| compound | symmetry | system | observed | functional | remark | result |
|---|---|---|---|---|---|---|
| hexagonal BaAu3Bi3 | #176 | - | - | r2SCAN+rVV10 | - | shear modulus 16 GPa; Young's modulus (Y) 43 GPa |
| tetragonal YFe2Si2 | #139 | - | - | r2SCAN+rVV10, for the best-conducting or the mean polarisation | above a zero of ε1 at 1.89 eV that is too damped to count | energy ħω_pl of the lowest plasma resonance (highest-conductivity or mean polarisation) 16.89 eV |
| D024 HfPd3 | - | - | - | r²SCAN | - | bulk modulus B 196 GPa |
| cubic Ti2MoIr | #225 | - | - | the Boltzmann equation for a metal (r2SCAN, scaled by Ziman's formula, with PBEsol's spin-orbit correction) | - | phonon-limited resistivity at 77 K from the Ziman formula (r2SCAN, including any spin-orbit correction) 2.19 uOhm cm |
| monoclinic Sn4TeS3 | #6 | - | - | optB88-vdW | - | density ρ 5.22 g/cm^3; signed distance to the hull of all other phases (positive above) 37 meV/atom |
| ZrVO4 | P2/c | - | - | Boltzmann equation in the hybrid HSE06 | without scattering by spins | κL,max/κL,min (HSE06, 300 K) 1.78; phonon thermal conductivity κph at room temperature in the direction of poorest heat conduction, calculated with HSE06 5.75 W m⁻¹ K⁻¹; orientationally averaged κph at room temperature from the BTE with HSE06 force constants 8.29 W m⁻¹ K⁻¹ |
| tetragonal V5Ge3 | #140 | - | V5Ge3 (P63/mcm): volume 14.23 Å³/atom (diffraction) | r²SCAN | - | volume 14 Å3/atom |
| chalcopyrite CuAlTe2 | - | - | - | an optimally tuned hybrid (PBE-based) | - | tuned short-range exact-exchange admixture 25.6 %; spatial spread of the Wannier orbital on which the hybrid functional is tuned 5.09 Å² |
| tetragonal Sc4Co4Ge7 | #139 | (110) face | - | r²SCAN | - | surface formation energy 1.6 J/m² |
| cubic Laves phase SrPd2 | Fd-3m | - | volume 19.77 Å³/atom (diffraction) | first-order quasi-harmonic phonons in HSE06 (with r2SCAN's k-mesh correction) | - | quasi-harmonic atomic volume at room temperature (HSE06) 20.75 Å3/atom; absolute ratio of negative- to positive-Grüneisen mode contributions to thermal expansion at room temperature (HSE06) 0.00 % |
| K5AgI4 | I4/mmm | temperature: 300, carriers: holes, doping: 19 | - | strained cells' stresses (r2SCAN+rVV10) | - | P-wave modulus (AMSET input) 22 GPa |
| cubic BaCd | #221 | - | - | r2SCAN+rVV10, from the Fermi surface | - | directionally averaged Drude plasma energy 4.70 eV |
| Ba3Co(CN)3 | P63/m | - | - | strained cells' stresses (r2SCAN) | - | P-wave modulus (AMSET input) 89 GPa |
| sulvanite-type Cu3VTe4 | - | - | - | r²SCAN | - | γ_min for Γ-point modes with ω > 50 cm⁻¹ -0.25; Grüneisen parameter γ of the highest Γ-point mode 0.18; pressure coefficient dν/dP of the highest optical mode at Γ 1.55 cm⁻¹ per GPa; maximum phonon frequency ω_max at the Gamma point (no NAC) 294 cm⁻¹; pressure coefficient of the highest-frequency Raman-active mode 1.55 cm⁻¹ per GPa; bulk modulus K under hydrostatic loading 33 GPa |
| zinc-blende CdTe | - | (110) face | ionisation energy 5.78 eV ((110) face, photothreshold) | r²SCAN | - | VBM depth below vacuum 5.5 eV |
| monoclinic AgBSe2 | #9 | - | - | HSE | - | calculated smallest direct gap 2.49 eV; calculated band gap in the presence of spin-orbit coupling 2.45 eV |
| trigonal Fe2Al4O9 | #165 | - | - | r²SCAN | - | enthalpy of formation -2.7 eV atom⁻¹ |
| tetragonal Hf2Ni | #140 | - | - | r²SCAN | - | enthalpy of formation -0.3 eV atom⁻¹ |
| SrCa3O4 | Pm-3m | - | - | Boltzmann equation in r2SCAN | - | r2SCAN BTE coherent share of κ_lat at room temperature 3.28 %; ratio of maximum to minimum directional lattice thermal conductivity at room temperature from the Boltzmann transport equation with the r2SCAN functional 1.00; smallest principal value of the lattice thermal conductivity tensor at room temperature calculated with the r²SCAN functional 10.97 W m⁻¹ K⁻¹; average phonon linewidth-to-frequency ratio at room temperature from the Boltzmann transport equation with r2SCAN 2.91 %; average lattice thermal conductivity at room temperature from the Boltzmann transport equation with r2SCAN 10.97 W m⁻¹ K⁻¹ |
| tetragonal LaPt2B2C | #139 | - | - | r2SCAN+rVV10 | - | bulk modulus B 207 GPa |
| monoclinic CsNbCl6 | #15 | - | - | r2SCAN+rVV10 | - | net magnetization 0.0 μ_B/atom |
| orthorhombic Sr3P4 | #43 | temperature: 600, bands: hse06, doping: 19 | - | r2SCAN's bands fitted to HSE06's (with spin-orbit coupling) | - | HSE06+SOC band gap of the bands used (negative for band overlap) 1.49 eV |
| KCuS | Pnma | - | - | r²SCAN | - | net magnetization 0.0 μ_B/atom |
| Tm2PtN2 | I4/mmm | - | - | HSE | - | volume 14 Å3/atom |